DFT results

LDA run on silver aluminium telluride (AgAlTe₂) (space group P4̄m2) finished: volume = 29.2 Å³/atom; vs experimental value: AgAlTe2 (I-42d): volume = 29.31 Å³/atom (diffraction)
r2SCAN run on Al₃Rh₂Ti (space group P4/mmm), -0.75% equibiaxial strain in (001) finished: volume = 14.1 Å³/atom
PET-OMat-S (machine-learned potential) run on Al₆AgIrTi (space group P4mm) finished: volume = 18.7 Å³/atom
optB88-vdW run on Cu2MgSiO4 (space group C2/m) finished: volume = 10.4 Å³/atom
LDA run on Zn₅OSe₄ (space group I4̄m2) finished: volume = 19.2 Å³/atom
HSE06 run on YAsTe (space group P4/nmm), pressure: 3 GPa finished: volume = 23.9 Å³/atom
r2SCAN run on AlAu₂CaS₄ (space group I4̄2m) finished: volume = 20.6 Å³/atom
HSE06 run on RhNi₃ (space group Pm3̄m) finished: volume = 11.9 Å³/atom